DFT results

compound & symmetry & case & measured & theory & remark & volume per atom [Å^3/atom] \\
\hline
SnAgSb & F$\bar{4}$3m & - & - & DFT-r2SCAN & - & 26.3 \\
Mo$_{2}$TiSi$_{2}$C$_{5}$ & P3m1 & - & - & DFT-HSE06 & - & 11.7 \\
LuScSe2BrCl & Pmm2 & - & - & r²SCAN+D3(BJ) & - & 27.0 \\
Ti$_{2}$TaN$_{3}$ & R32 & - & - & r²SCAN+SOC & - & 10.1 \\
Al$_{3}$InN$_{3}$Sb & Pm & - & - & DFT-PBEsol & - & 16.1 \\
ordered Ba$_{0.5}$Ca$_{0.5}$S & R$\bar{3}$m & - & - & DFT-HSE06 & - & 27.8 \\
V$_{2}$HfScP$_{2}$ & I4mm & - & - & DFT-PBEsol & - & 14.7 \\
InGa4P3As2 & R3m & +1% uniaxial strain along [11-20] & - & GFN1-xTB (tight binding) & - & 23.5 \\
gamma-Mg$_{2}$SiO$_{4}$ & - & - & volume = 9.36 Å³/atom (diffraction) & DFT (LDA) & - & 9.1 \\
ScTiPtGa & P4mm & - & - & MACE-MPA-0 (machine-learned potential) & - & 17.1 \\
HfVGe2 & Imm2 & - & - & HSE03 & doubtful: it relaxed to a cell whose proportions differ from the given one's by over 8% & 17.7 \\
SiH3I & Pmn21 & - & SiH3I (P21/c): volume = 19.59 Å³/atom (diffraction) & PET-MAD-S 1.6+D3(BJ) (machine-learned potential) & - & 21.2 \\